Simulation summary

## Li-Mg-Pd-Sn compound LiMgPdSn (P4_222)
GGA-PBEsol results
formation energy from the elements: -0.54 eV/atom

## VCu2SeS3 (Cm)
r²SCAN+D3(BJ) results
R at 589 nm: 31.04 %
n at 589 nm: 3.143
extinction coefficient κ (λ = 589 nm): 1.033
n at 193 nm: 1.691
extinction coefficient κ (λ = 193 nm): 1.129

## Ta-Pd-Au-Zn compound Ta3PdAu2Zn6 (Cmmm)
PET-OMat-S (machine-learned potential) results
bulk modulus: 138 GPa

## gallium sulfide GaS (R-3m), uniaxial strain ∥ [11-20]: -1.2%
HSE06+D3 results
calculated bandgap energy: 2.53 eV
observed: GaS (3-layer polytype, R-3m): band gap = 2.55 eV (film, room-temperature photoluminescence)

## Al-Cu-Co compound Al3Cu2Co2 (C2/m)
GGA-PBEsol results
volume: 12.2 A^3/atom

## nickel gallium selenide Ni5GaSe2 (I4/mmm)
r²SCAN+rVV10 results
volume: 14.4 A^3/atom

## CuCN2 (R-3m)
r²SCAN results
volume: 10.1 A^3/atom
observed: CuCN2 (Cmcm): volume = 10.86 Å³/atom (diffraction)

## GaAgMg2Te3Se (Cm), ordering with Cm symmetry, 50% of pairs unlike
GGA-PBEsol results
formation energy from the elements: -0.56 eV/atom